Relaxed structures from a DFT study of Cd on As's site in As2Se3 (P21/c)

They can include metastable forms and reference structures, such as a clean host or a free molecule. Learned potentials proposed many of the starting structures, and made any amorphous part.

A periodic cell (As23CdSe36, charge -1), relaxed in r2SCAN+rVV10 with forces of up to 0.11 eV/Å left:
60
Lattice="0 9.9959 0 0.1042 0 12.0943 12.9675 0 0.0064" pbc="T T T"
As 3.775 6.73 0.14
As 12.411 6.731 0.111
As 8.149 6.735 0.161
Se 0.097 8.79 1.146
Se 8.803 8.816 1.149
Se 4.438 8.796 1.156
Se 2.067 2.017 1.449
Se 6.176 1.981 1.482
Se 10.53 2.033 1.494
Se 2.261 5.917 1.857
Se 6.623 5.937 1.89
Se 10.94 5.929 1.871
As 1.642 8.049 2.844
As 6.016 8.074 2.843
As 10.367 8.086 2.848
As 9.012 3.057 3.147
As 0.513 2.823 3.16
As 4.808 3.004 3.227
Se 0.045 0.678 4.096
Se 4.228 0.884 4.219
Se 8.738 0.932 4.308
Se 0.269 6.998 4.573
Se 4.633 7.052 4.58
Se 8.868 7.226 4.574
Se 10.383 4.132 4.714
Se 1.993 3.743 4.857
Se 6.416 3.761 4.88
Cd 11.492 2.052 5.736
As 2.674 1.721 5.916
As 7.121 1.734 5.944
As 1.658 8.247 6.169
As 10.358 8.242 6.209
As 6.025 8.253 6.208
Se 11.023 6.13 7.185
Se 2.348 6.184 7.194
Se 6.673 6.178 7.218
Se 8.534 2.927 7.542
Se 4.102 2.97 7.491
Se 12.881 3.03 7.739
Se 0.165 9.077 7.906
Se 4.494 9.083 7.919
Se 8.859 9.043 7.96
As 3.903 6.95 8.883
As 8.244 6.904 8.908
As 12.56 6.931 8.878
As 2.687 2.007 9.226
As 7.031 1.975 9.247
As 11.451 1.98 9.3
Se 6.456 4.094 10.243
Se 2.236 4.128 10.283
Se 10.776 4.07 10.326
Se 6.845 7.924 10.628
Se 2.494 7.954 10.609
Se 11.143 7.966 10.586
Se 4.299 1.197 10.881
Se 8.545 1.193 10.948
Se 13.018 1.223 10.997
As 4.912 3.233 11.961
As 9.235 3.237 11.999
As 0.732 3.271 12.004

A periodic cell (As23CdSe36, charge +1), relaxed in r2SCAN+rVV10 with forces of up to 0.19 eV/Å left:
60
Lattice="0 9.9959 0 0.1042 0 12.0943 12.9675 0 0.0064" pbc="T T T"
As 12.563 6.721 0.035
As 3.826 6.743 0.103
As 8.245 6.784 0.156
Se 4.491 8.798 1.149
Se 0.072 8.794 1.17
Se 8.932 8.808 1.26
Se 1.943 2.034 1.417
Se 6.115 1.92 1.516
Se 10.424 2.242 1.553
Se 11.086 5.83 1.748
Se 2.284 5.932 1.802
Se 6.672 5.903 1.816
As 10.691 7.984 2.715
As 1.716 8.047 2.821
As 6.011 7.987 2.836
As 8.74 3.155 3.055
As 0.483 2.884 3.184
As 4.708 2.93 3.235
Se 12.881 0.747 4.074
Se 4.158 0.82 4.242
Se 9.018 1.243 4.547
Se 9.165 6.796 4.501
Se 0.348 6.967 4.535
Se 4.616 6.97 4.549
Se 9.918 4.5 4.779
Se 1.996 3.74 4.886
Se 6.308 3.767 4.882
Cd 11.391 2.05 5.791
As 2.645 1.702 5.944
As 7.055 1.794 6.018
As 1.726 8.231 6.128
As 6.024 8.168 6.166
As 10.573 8.138 6.258
Se 11.213 6.026 7.212
Se 6.692 6.132 7.233
Se 2.373 6.187 7.21
Se 4.097 2.929 7.519
Se 8.377 2.961 7.661
Se 12.69 3.142 7.725
Se 0.135 9.049 7.812
Se 8.94 8.973 7.834
Se 4.543 9.079 7.875
As 8.302 6.88 8.881
As 12.711 6.917 8.905
As 3.944 6.967 8.886
As 2.686 1.972 9.252
As 11.288 2.032 9.318
As 6.919 1.921 9.351
Se 2.208 4.107 10.263
Se 6.365 4.068 10.292
Se 10.627 4.136 10.294
Se 6.943 7.947 10.608
Se 11.227 7.929 10.561
Se 2.541 8.007 10.596
Se 4.242 1.15 10.924
Se 8.499 1.162 11.017
Se 12.868 1.24 10.979
As 0.645 3.289 11.948
As 4.848 3.206 12.001
As 9.097 3.289 11.956

A periodic cell (As23CdSe36, charge +3), relaxed in r2SCAN+rVV10 with forces of up to 0.14 eV/Å left:
60
Lattice="0 9.9959 0 0.1042 0 12.0943 12.9675 0 0.0064" pbc="T T T"
As 12.764 6.736 0.214
As 3.977 6.817 0.162
As 8.323 6.784 0.187
Se 0.32 8.852 1.216
Se 4.621 8.9 1.161
Se 9.073 8.772 1.283
Se 1.743 2.1 1.424
Se 6.112 2.146 1.396
Se 10.285 2.299 1.606
Se 6.689 6.004 1.83
Se 11.247 5.824 1.861
Se 2.508 5.991 1.91
As 6.171 8.128 2.847
As 10.69 7.905 2.874
As 1.926 8.124 2.884
As 4.606 3.134 3.106
As 8.655 3.343 3.114
As 0.434 3.114 3.208
Se 12.82 0.923 4.098
Se 4.319 0.968 4.136
Se 8.38 1.165 4.227
Se 9.284 6.692 4.621
Se 0.539 6.986 4.575
Se 4.755 7.177 4.592
Se 10.15 4.46 4.702
Se 6.098 4.001 4.839
Se 2.088 3.792 4.852
As 2.696 1.706 5.845
As 6.569 1.873 5.807
As 1.873 8.173 6.229
As 6.157 8.357 6.216
Se 12.448 1.498 6.349
Cd 9.944 1.804 6.348
As 11.058 8.095 6.449
Se 6.876 6.319 7.222
Se 2.592 6.143 7.253
Se 11.339 5.899 7.37
Se 4.021 2.885 7.543
Se 8.019 3.165 7.518
Se 9.323 9.055 7.92
Se 0.169 8.823 7.951
Se 4.653 9.116 7.96
As 8.482 6.99 8.904
As 4.107 6.979 8.953
As 12.883 6.666 9.077
As 2.609 1.813 9.231
As 6.835 1.936 9.275
As 10.875 1.951 9.53
Se 1.895 3.938 10.119
Se 6.334 4.065 10.215
Se 10.608 4.208 10.306
Se 2.644 7.995 10.618
Se 7.094 8.011 10.623
Se 11.394 7.773 10.667
Se 8.796 1.229 10.784
Se 4.181 1.176 10.948
Se 12.569 1.127 11.011
As 0.403 3.235 11.9
As 4.758 3.3 11.91
As 9.061 3.387 12.002

A periodic cell (As23CdSe36, atomic moments summing to 0.7 μB), relaxed in r2SCAN+rVV10 with forces of up to 0.13 eV/Å left:
60
Lattice="0 9.9959 0 0.1042 0 12.0943 12.9675 0 0.0064" pbc="T T T"
As 3.821 6.717 0.131
As 12.508 6.734 0.08
As 8.224 6.764 0.158
Se 0.151 8.799 1.135
Se 4.508 8.782 1.136
Se 8.878 8.836 1.181
Se 1.935 2.044 1.437
Se 6.119 1.938 1.505
Se 10.482 2.139 1.529
Se 2.292 5.913 1.843
Se 11.026 5.902 1.816
Se 6.691 5.909 1.863
As 6.046 8.023 2.834
As 1.722 8.054 2.823
As 10.528 8.062 2.775
As 8.897 3.084 3.144
As 0.45 2.895 3.188
As 4.736 2.955 3.235
Se 12.873 0.761 4.091
Se 4.154 0.847 4.233
Se 8.876 1.023 4.478
Se 0.328 7.009 4.542
Se 4.652 6.995 4.549
Se 9.043 7.101 4.54
Se 10.21 4.287 4.725
Se 6.348 3.737 4.886
Se 1.981 3.759 4.875
Cd 11.317 2.037 5.774
As 2.622 1.72 5.931
As 7.045 1.732 5.996
As 1.732 8.239 6.144
As 6.054 8.199 6.169
As 10.481 8.226 6.222
Se 6.736 6.147 7.201
Se 11.136 6.108 7.185
Se 2.392 6.176 7.186
Se 4.077 2.936 7.513
Se 8.407 2.94 7.603
Se 12.7 3.111 7.716
Se 8.912 9.018 7.903
Se 0.215 9.058 7.872
Se 4.56 9.055 7.89
As 3.952 6.936 8.877
As 8.305 6.893 8.889
As 12.664 6.921 8.889
As 2.663 1.975 9.243
As 6.947 1.933 9.31
As 11.31 2.02 9.306
Se 2.188 4.106 10.264
Se 6.382 4.064 10.278
Se 10.645 4.113 10.313
Se 6.907 7.917 10.61
Se 11.214 7.95 10.569
Se 2.552 7.954 10.598
Se 4.232 1.155 10.91
Se 8.505 1.168 10.982
Se 12.89 1.223 10.972
As 4.854 3.201 11.987
As 0.635 3.278 11.955
As 9.141 3.25 11.994

A periodic cell (As23CdSe36, charge +2, atomic moments summing to 0.5 μB), relaxed in r2SCAN+rVV10 with forces of up to 0.12 eV/Å left:
60
Lattice="0 9.9959 0 0.1042 0 12.0943 12.9675 0 0.0064" pbc="T T T"
As 12.747 6.735 0.197
As 3.986 6.821 0.159
As 8.345 6.788 0.179
Se 4.642 8.911 1.141
Se 0.313 8.851 1.211
Se 9.074 8.799 1.261
Se 6.068 2.166 1.434
Se 1.79 2.117 1.464
Se 10.282 2.273 1.555
Se 11.232 5.824 1.843
Se 6.714 6.009 1.831
Se 2.52 5.996 1.906
As 10.682 7.917 2.845
As 6.191 8.142 2.829
As 1.922 8.129 2.873
As 4.59 3.147 3.135
As 8.695 3.313 3.077
As 0.427 3.098 3.221
Se 12.818 0.924 4.136
Se 4.255 0.984 4.136
Se 8.398 1.164 4.251
Se 9.276 6.693 4.586
Se 0.542 6.998 4.564
Se 4.771 7.198 4.575
Se 10.145 4.457 4.697
Se 6.12 4.01 4.85
Se 2.035 3.816 4.889
As 2.682 1.735 5.867
As 6.606 1.917 5.86
As 1.856 8.205 6.221
As 6.18 8.347 6.215
Se 12.43 1.583 6.382
Cd 9.927 1.719 6.411
As 11.003 8.073 6.412
Se 2.59 6.174 7.234
Se 6.852 6.286 7.217
Se 11.328 5.887 7.346
Se 4.02 2.937 7.536
Se 8.045 3.114 7.575
Se 0.146 8.836 7.929
Se 9.327 8.992 7.937
Se 4.672 9.126 7.948
As 8.466 6.922 8.9
As 4.109 6.991 8.937
As 12.859 6.678 9.052
As 2.598 1.887 9.23
As 6.782 1.893 9.371
As 11.167 1.885 9.412
Se 1.946 4.014 10.142
Se 10.67 4.048 10.224
Se 6.263 4.085 10.215
Se 2.652 7.997 10.611
Se 7.094 7.977 10.6
Se 11.388 7.79 10.653
Se 12.768 1.127 11.01
Se 4.148 1.199 10.958
Se 8.467 1.205 10.965
As 0.463 3.246 11.915
As 4.726 3.325 11.932
As 9.035 3.344 11.917

A periodic cell (As23CdSe36, charge -1), relaxed in r2SCAN+rVV10 with forces of up to 0.12 eV/Å left:
60
Lattice="0 9.9959 0 0.1042 0 12.0943 12.9675 0 0.0064" pbc="T T T"
As 3.772 6.714 0.172
As 12.355 6.738 0.157
As 8.12 6.807 0.153
Se 0.131 8.784 1.213
Se 4.394 8.786 1.192
Se 8.735 8.881 1.18
Se 6.241 1.984 1.415
Se 2.036 2.006 1.499
Se 10.588 2.054 1.501
Se 2.251 5.851 1.867
Se 6.606 5.943 1.864
Se 10.834 5.977 1.907
As 1.641 7.965 2.882
As 5.974 8.037 2.865
As 10.313 8.122 2.868
As 0.62 3.028 3.173
As 4.812 2.994 3.17
As 9.11 3.017 3.166
Se 12.953 0.907 4.12
Se 4.294 0.875 4.205
Se 8.501 0.896 4.171
Se 0.242 6.947 4.608
Se 4.599 7.006 4.598
Se 8.907 7.052 4.572
Se 2.239 3.808 4.814
Se 6.37 3.823 4.848
Se 10.663 3.768 4.838
As 11.422 1.726 5.852
As 2.741 1.751 5.914
As 7.019 1.763 5.879
As 1.648 8.184 6.194
As 5.994 8.219 6.206
As 10.327 8.219 6.183
Se 12.812 2.962 7.308
Se 2.296 6.137 7.261
Se 6.702 6.188 7.254
Se 10.937 6.167 7.26
Se 4.139 2.924 7.541
Se 8.498 2.962 7.455
Se 4.467 9.026 7.922
Se 0.145 9.055 7.902
Se 8.801 9.112 7.877
As 3.877 6.903 8.921
As 8.25 7.006 8.937
As 12.496 6.966 8.941
As 2.672 1.92 9.242
As 7.176 1.946 9.213
Cd 11.348 2.205 9.337
Se 2.125 4.042 10.224
Se 6.554 4.03 10.233
Se 10.748 4.494 10.549
Se 2.482 7.917 10.644
Se 6.805 8.009 10.636
Se 11.148 8.069 10.649
Se 9.034 1.291 10.68
Se 4.301 1.158 10.882
Se 13.039 1.06 10.982
As 4.963 3.206 11.91
As 0.633 3.101 11.966
As 9.302 3.329 12.001

A periodic cell (As23CdSe36, charge +1), relaxed in r2SCAN+rVV10 with forces of up to 0.16 eV/Å left:
60
Lattice="0 9.9959 0 0.1042 0 12.0943 12.9675 0 0.0064" pbc="T T T"
As 0.815 3.624 0.083
As 12.521 6.767 0.132
As 3.877 6.853 0.121
As 8.2 6.771 0.154
Se 0.136 8.874 1.094
Se 8.873 8.82 1.178
Se 4.566 8.888 1.173
Se 2.036 2.061 1.47
Se 6.225 2.104 1.519
Se 10.441 2.057 1.578
Se 6.649 5.932 1.843
Se 11.029 5.908 1.861
Se 2.385 6.027 1.86
As 10.433 8.017 2.849
As 1.715 8.149 2.801
As 6.097 8.055 2.848
As 0.551 3.007 3.196
As 4.764 3.102 3.234
As 9.002 3.074 3.266
Se 0.065 0.821 4.022
Se 8.317 0.918 4.139
Se 4.221 0.959 4.225
Se 9.042 6.925 4.545
Se 0.384 7.024 4.526
Se 4.649 7.068 4.554
Se 10.686 3.627 4.895
Se 2.025 3.823 4.933
Se 6.291 3.871 4.947
As 11.302 1.439 5.637
As 6.878 1.743 5.882
As 2.677 1.758 5.951
As 10.538 8.002 6.14
As 1.73 8.236 6.196
As 6.058 8.271 6.155
Se 2.479 6.196 7.208
Se 6.752 6.242 7.232
Se 11.048 5.962 7.277
Se 12.449 2.245 7.548
Se 8.362 2.963 7.525
Se 4.096 2.983 7.569
Se 8.923 9.038 7.741
Se 0.169 8.908 7.946
Se 4.572 9.143 7.881
Cd 10.307 1.314 8.758
As 12.641 6.762 8.925
As 3.992 7.035 8.9
As 8.31 6.99 8.924
As 6.862 2.048 9.259
As 2.71 2.065 9.351
Se 6.465 4.175 10.266
Se 2.32 4.25 10.297
Se 11.067 3.817 10.471
Se 11.22 7.888 10.581
Se 2.562 8.05 10.605
Se 6.916 8.005 10.624
Se 8.577 1.19 10.874
Se 4.334 1.257 10.965
Se 12.527 2.045 10.998
As 9.248 3.229 12.039
As 4.939 3.336 12.009

A periodic cell (As23CdSe36, charge +3), relaxed in r2SCAN+rVV10:
60
Lattice="0 9.9959 0 0.1042 0 12.0943 12.9675 0 0.0064" pbc="T T T"
As 8.15 6.759 0.129
As 3.831 6.879 0.09
As 12.691 6.76 0.235
Se 0.134 8.907 1.149
Se 4.496 8.919 1.143
Se 8.864 8.795 1.159
Se 10.601 2.137 1.405
Se 1.94 2.144 1.519
Se 6.222 2.129 1.507
Se 6.593 5.968 1.821
Se 2.284 6.053 1.818
Se 11.092 5.899 1.852
As 10.459 8.021 2.801
As 6.026 8.091 2.819
As 1.746 8.183 2.829
As 9.188 3.207 3.085
As 0.44 3.106 3.215
As 4.814 3.136 3.214
Se 12.746 0.909 4.051
Se 4.211 1 4.164
Se 8.844 1.006 4.217
Se 9.068 6.951 4.517
Se 0.381 7.087 4.541
Se 4.586 7.058 4.501
Se 6.506 3.854 4.818
Se 10.687 3.841 4.889
Se 1.95 3.828 4.954
As 10.966 1.533 5.536
As 2.758 1.802 5.937
As 7.05 1.828 5.901
As 10.57 8.044 6.084
As 1.771 8.319 6.141
As 5.986 8.258 6.109
Se 6.62 6.202 7.171
Se 2.409 6.271 7.199
Se 11.191 6.066 7.25
Se 8.443 2.949 7.546
Se 4.213 3.061 7.473
Se 8.843 8.967 7.671
Se 4.542 9.172 7.847
Se 0.213 9.111 7.884
As 8.205 6.904 8.832
As 12.802 6.94 8.853
As 3.963 7.073 8.887
Se 11.887 2.179 9.142
As 6.904 2.02 9.206
As 2.805 2.105 9.224
Cd 10.323 0.032 9.645
Se 10.802 4.035 10.113
Se 2.271 4.246 10.212
Se 6.474 4.158 10.212
Se 11.202 7.688 10.586
Se 6.908 8.006 10.577
Se 2.537 8.106 10.586
Se 4.31 1.286 10.927
Se 8.41 1.235 11.036
Se 0.201 1.343 11.014
As 9.295 3.311 11.889
As 4.961 3.358 11.957
As 0.78 3.459 11.965

A periodic cell (As23CdSe36, atomic moments summing to 0.7 μB), relaxed in r2SCAN+rVV10:
60
Lattice="0 9.9959 0 0.1042 0 12.0943 12.9675 0 0.0064" pbc="T T T"
As 12.278 6.798 0.103
As 3.724 6.728 0.158
As 8.07 6.792 0.155
Se 4.376 8.779 1.203
Se 8.658 8.867 1.191
Se 12.892 8.855 1.253
Se 6.293 2.008 1.443
Se 2.084 1.998 1.5
Se 10.646 2.029 1.504
Se 2.128 5.934 1.825
Se 6.556 5.915 1.864
Se 10.787 5.989 1.859
As 1.571 8.05 2.849
As 5.945 8.016 2.877
As 10.227 8.101 2.878
As 0.645 3.013 3.169
As 4.868 3.008 3.181
As 9.198 2.993 3.199
Se 0.043 0.888 4.137
Se 4.335 0.883 4.195
Se 8.561 0.874 4.176
Se 0.192 7.013 4.581
Se 4.543 6.993 4.601
Se 8.847 7.021 4.601
Se 2.227 3.798 4.831
Se 6.452 3.808 4.836
Se 10.744 3.74 4.882
As 2.806 1.745 5.912
As 7.073 1.749 5.884
As 11.465 1.671 5.875
As 1.607 8.206 6.198
As 5.955 8.201 6.2
As 10.259 8.232 6.19
Se 2.212 6.147 7.266
Se 6.647 6.167 7.261
Se 10.903 6.185 7.254
Se 12.877 2.871 7.365
Se 4.223 2.949 7.51
Se 8.533 2.984 7.451
Se 4.426 9.036 7.906
Se 0.1 9.104 7.899
Se 8.74 9.121 7.892
As 3.82 6.918 8.902
As 8.2 7 8.929
As 12.431 7.011 8.934
As 2.808 1.921 9.235
As 7.215 1.996 9.222
Cd 11.368 2.174 9.38
Se 2.203 4.026 10.239
Se 6.6 4.076 10.256
Se 10.868 4.476 10.584
Se 2.454 7.952 10.635
Se 6.756 7.986 10.636
Se 11.038 8.11 10.62
Se 9.064 1.323 10.701
Se 0.253 1.014 10.894
Se 4.407 1.163 10.89
As 5.011 3.225 11.929
As 0.705 3.101 11.955
As 9.372 3.358 12.04

A periodic cell (As23CdSe36, charge +2, atomic moments summing to 0.7 μB), relaxed in r2SCAN+rVV10 with forces of up to 0.14 eV/Å left:
60
Lattice="0 9.9959 0 0.1042 0 12.0943 12.9675 0 0.0064" pbc="T T T"
As 0.775 3.61 0.065
As 12.545 6.792 0.114
As 3.9 6.864 0.118
As 8.219 6.774 0.165
Se 0.154 8.895 1.074
Se 8.902 8.828 1.183
Se 4.587 8.9 1.174
Se 2.056 2.123 1.487
Se 6.208 2.167 1.531
Se 10.413 2.08 1.585
Se 2.378 6.032 1.832
Se 11.069 5.924 1.854
Se 6.677 5.952 1.862
As 10.488 8.041 2.832
As 1.746 8.162 2.765
As 6.112 8.076 2.853
As 0.547 3.038 3.205
As 4.752 3.16 3.248
As 9.006 3.09 3.313
Se 0.124 0.801 3.953
Se 8.249 0.936 4.11
Se 4.218 1.001 4.218
Se 9.102 6.947 4.549
Se 0.41 7.062 4.519
Se 4.658 7.079 4.548
Se 10.721 3.514 4.995
Se 1.97 3.852 4.977
Se 6.289 3.903 4.962
As 11.24 1.222 5.46
As 6.83 1.757 5.883
As 2.707 1.799 5.962
As 1.818 8.25 6.129
As 6.075 8.275 6.149
As 10.56 8.006 6.163
Se 2.488 6.23 7.214
Se 6.743 6.238 7.227
Se 11.118 5.977 7.301
Se 12.408 1.724 7.499
Se 8.315 2.966 7.55
Se 4.105 3.045 7.571
Se 8.912 9 7.738
Se 4.596 9.165 7.876
Se 0.334 8.962 7.981
Cd 10.13 1.306 8.796
As 8.3 6.957 8.928
As 4.026 7.063 8.905
As 12.63 6.817 8.965
As 2.719 2.099 9.344
As 6.774 2.059 9.286
Se 6.435 4.205 10.27
Se 2.256 4.274 10.276
Se 11.065 3.665 10.388
Se 11.207 7.935 10.586
Se 6.929 7.997 10.627
Se 2.601 8.077 10.607
Se 8.447 1.181 10.946
Se 4.309 1.297 10.987
Se 12.54 1.94 11.027
As 9.222 3.231 12.026
As 4.912 3.392 12.019

A periodic cell (As23CdSe36, charge +3), relaxed in r2SCAN+rVV10 with forces of up to 0.11 eV/Å left:
60
Lattice="0 9.9959 0 0.1042 0 12.0943 12.9675 0 0.0064" pbc="T T T"
As 8.092 6.731 0.197
As 3.798 6.816 0.176
As 12.621 6.711 0.303
Se 0.124 8.885 1.13
Se 8.817 8.766 1.219
Se 4.456 8.867 1.208
Se 1.641 2.051 1.313
Se 10.579 2.033 1.455
Se 6.206 2.149 1.509
Se 6.557 5.935 1.907
Se 11.017 5.871 1.925
Se 2.236 6.018 1.913
As 10.408 8.004 2.878
As 6.019 8.073 2.885
As 1.708 8.169 2.865
As 12.976 2.879 2.982
As 9.039 2.998 3.273
As 4.899 3.153 3.272
Se 12.637 0.781 4.067
Se 4.287 0.99 4.132
Se 8.587 0.845 4.251
Se 8.993 7.037 4.625
Se 0.331 7.088 4.595
Se 4.586 7.08 4.598
Se 6.556 3.826 4.906
Se 10.653 3.817 4.862
Se 1.688 3.638 4.986
As 2.796 1.606 5.903
As 7.075 1.721 5.95
As 11.477 1.807 5.92
As 10.482 8.175 6.186
As 1.72 8.297 6.211
As 5.991 8.287 6.199
Se 0.3 3.239 6.878
Se 11.091 6.135 7.246
Se 2.388 6.244 7.226
Se 6.694 6.243 7.239
Se 4.146 2.908 7.487
Se 8.487 2.897 7.592
Se 4.511 9.13 7.944
Se 8.88 9.084 7.891
Se 0.19 9.089 7.999
As 12.718 6.886 8.875
As 3.934 7.011 8.941
As 8.227 6.964 8.939
As 6.958 2.014 9.241
As 2.751 2.013 9.288
Cd 10.518 0.079 9.944
Se 12.234 2.213 9.986
Se 10.726 3.987 10.19
Se 6.444 4.148 10.231
Se 2.212 4.18 10.24
Se 2.5 8.014 10.649
Se 11.155 7.612 10.658
Se 6.85 7.996 10.665
Se 4.277 1.258 10.988
Se 8.421 1.258 11.108
As 0.582 3.455 11.843
As 4.924 3.347 11.975
As 9.26 3.338 12.028

A periodic cell (As23CdSe36, charge +1), relaxed in r2SCAN+rVV10 with forces of up to 0.15 eV/Å left:
60
Lattice="0 9.9959 0 0.1042 0 12.0943 12.9675 0 0.0064" pbc="T T T"
As 3.791 6.794 0.084
As 8.111 6.821 0.091
As 12.376 6.776 0.108
Se 4.434 8.838 1.142
Se 0.055 8.755 1.23
Se 8.785 8.84 1.167
Se 6.304 2.121 1.399
Se 2.09 1.69 1.541
Se 10.555 2.028 1.546
Se 2.319 5.899 1.807
Se 6.583 5.935 1.787
Se 10.869 5.885 1.819
As 1.679 7.977 2.844
As 6 8.04 2.804
As 10.316 7.997 2.85
As 0.535 2.828 3.085
As 4.904 3.092 3.179
As 9.095 3.058 3.22
Se 12.881 0.726 4.071
Se 8.443 0.901 4.112
Se 4.369 0.938 4.155
Se 0.291 6.923 4.545
Se 8.91 6.944 4.549
Se 4.609 7.026 4.539
Se 2.056 3.706 4.749
Se 10.741 3.674 4.872
Se 6.424 3.871 4.886
As 11.331 1.519 5.754
As 2.754 1.689 5.845
As 7.013 1.749 5.858
As 10.393 8.097 6.124
As 1.649 8.207 6.134
As 5.988 8.27 6.138
Se 2.341 6.174 7.172
Se 6.692 6.26 7.228
Se 10.965 6.072 7.263
Se 12.712 2.499 7.445
Se 4.1 2.935 7.475
Se 8.48 3.025 7.475
Se 4.457 9.104 7.844
Se 8.889 9.118 7.789
Se 0.122 9.008 7.871
Cd 10.715 1.792 8.913
As 12.544 6.908 8.902
As 3.884 6.99 8.857
As 8.247 7.062 8.901
As 7.06 2.06 9.225
As 2.694 1.992 9.255
Se 2.11 4.235 9.997
Se 6.548 4.175 10.217
Se 11.318 4.075 10.502
Se 2.475 8.011 10.579
Se 11.168 8.049 10.591
Se 6.833 8.085 10.595
Se 8.874 1.319 10.78
Se 4.371 1.286 10.865
As 0.492 3.811 11.742
Se 0.691 1.431 11.833
As 4.984 3.341 11.915
As 9.509 3.358 12.02

A periodic cell (As47CdSe72, atomic moments summing to 0.7 μB), relaxed in r2SCAN+rVV10:
120
Lattice="0.1042 9.9959 12.0943 -0.1042 9.9959 -12.0943 -12.9675 9.9959 -0.0064" pbc="T T T"
Se -2.463 12.07 -10.659
Se -6.472 15.911 -10.25
As -11.41 18.005 -9.257
As -3.87 13.064 -8.93
Se -4.492 10.937 -7.967
Se -0.092 10.901 -8.035
Se -12.816 17.013 -7.516
Se -8.461 17.008 -7.511
Se -2.276 13.784 -7.258
Se -6.603 13.826 -7.247
As -1.588 11.703 -6.273
As -5.964 11.758 -6.221
As -10.295 21.763 -6.198
As -2.744 8.26 -5.915
As -7.056 18.247 -5.925
As -11.413 18.256 -5.933
Se -10.757 16.214 -4.863
Se -2.136 6.209 -4.848
Se -0.177 12.875 -4.761
Se -6.41 16.219 -4.831
Se -2.134 16.218 -4.823
Se -8.844 12.997 -4.592
Se -4.495 12.972 -4.636
Se -8.907 23.005 -4.604
Se -4.28 9.114 -4.203
Se -12.914 19.104 -4.204
Se -8.568 19.115 -4.207
Se -4.264 19.151 -4.228
As -4.871 7.001 -3.19
As -0.529 6.985 -3.209
As -9.174 17.005 -3.207
As -4.824 17.049 -3.183
As -0.571 17.056 -3.164
As -10.267 12.005 -2.872
As -5.869 11.988 -2.882
As -10.303 21.956 -2.872
As -5.992 22.012 -2.854
Cd -1.818 12.318 -2.781
Se -2.255 4.147 -1.863
Se -10.834 14.134 -1.892
Se -10.96 24.041 -1.861
Se -6.469 14.077 -1.84
Se -6.283 8.002 -1.463
Se -1.94 7.974 -1.474
Se -2.425 14.535 -1.536
Se -10.571 18.012 -1.471
Se -6.256 18.041 -1.46
Se -1.929 18.155 -1.454
Se -4.057 11.281 -1.393
Se -0.019 11.078 -1.269
Se -0.05 1.26 -1.182
Se -8.692 11.199 -1.218
Se -8.705 21.202 -1.208
Se -4.409 21.235 -1.194
As -8.033 13.234 -0.15
As -12.356 13.317 -0.168
As -3.772 3.299 -0.147
As -12.457 23.095 -0.141
As -8.116 23.261 -0.143
As -3.775 13.3 -0.04
As -4.873 6.771 0.116
As -0.516 6.8 0.125
As -9.167 16.781 0.121
As -4.841 16.82 0.137
As -0.603 16.776 0.098
As -9.207 26.731 0.125
Se -8.573 8.792 1.186
Se -4.227 8.829 1.161
Se -8.553 18.824 1.206
Se -12.872 18.856 1.192
Se -4.252 18.865 1.228
Se -12.877 28.805 1.185
Se -6.683 11.956 1.449
Se -10.952 12.073 1.402
Se -6.691 22.048 1.446
Se -2.32 11.994 1.477
Se -10.972 21.991 1.5
Se -2.03 5.951 1.847
Se -10.696 15.931 1.837
Se -6.362 15.93 1.842
Se -10.733 25.885 1.831
Se -2.097 15.967 1.853
As -6.976 8.026 2.841
As -2.657 8.06 2.841
As -11.286 18.043 2.85
As -6.981 18.021 2.866
As -2.64 18.082 2.864
As -12.372 13.043 3.138
As -8.04 13.019 3.174
As -3.739 12.974 3.203
As -12.386 23.011 3.198
As -8.094 23.043 3.185
Se -8.664 10.918 4.18
Se -4.34 10.876 4.234
Se -0.017 10.913 4.236
Se -8.644 20.92 4.195
Se -4.04 7.016 4.572
Se -12.701 17.02 4.569
Se -8.384 17 4.591
Se -4.041 17.042 4.584
Se -10.8 13.816 4.812
Se -6.45 13.803 4.823
Se -2.187 13.806 4.862
Se -10.805 23.804 4.86
As -5.86 11.765 5.932
As -1.535 11.772 5.944
As -10.155 21.761 5.923
As -2.644 8.258 6.164
As -11.304 18.235 6.175
As -6.992 18.246 6.178
Se -6.332 16.202 7.235
Se -10.723 16.181 7.262
Se -4.473 13.019 7.516
Se -0.135 13.022 7.52
Se -12.806 19.137 7.883
Se -8.507 19.076 7.902
As -9.11 16.96 8.899
As -1.537 12.023 9.255
Se -6.498 14.129 10.232
Se -10.492 17.988 10.632
